[DFT (LDA)] mercury(II) molybdate [No. 15]: calculated min. direct gap = 2.412 eV
[LAK] cubic potassium tantalate, -2.4% strain applied along the [001] axis: calculated min. direct gap = 3.468 eV; vs measured: unstrained KTaO3 (Pm-3m): smallest direct gap 4.35 eV (single crystal, spectroscopic ellipsometry)
[DD-r²SCANH] Cs2CaCd2Se4 [No. 12], under biaxial strain of -1% in the (010) plane: calculated min. direct gap = 3.179 eV
[DFT (r2SCAN)] Cd2SnGeP4 [I-4], +3.6% biaxial strain in the (100) plane: calculated min. direct gap = 0.657 eV
[MS2] Ca3SSe2 [P-3m1]: calculated min. direct gap = 3.387 eV
[HISS] NaBrCl2 [R-3m] (remark: doubtful: it relaxed to a cell whose proportions differ from the given one's by over 8%): calculated min. direct gap = 4.364 eV, hole effective mass m_h* harmonically averaged over directions = 1.457 m₀, elastic constant C11 = -3.84 GPa, elastic constant C12 = 25.39 GPa, elastic constant C13 = 14.89 GPa, elastic constant C33 = 37.39 GPa
[DD-RSH-CAM] Cs2SeI4 [No. 139], under biaxial strain of +2.4% in the (001) plane: calculated min. direct gap = 3.747 eV
[hybrid DFT (HSE06)] Ca4Ga6O13 [I-43m], on the lattice of Ca4Al6O13: calculated min. direct gap = 5.129 eV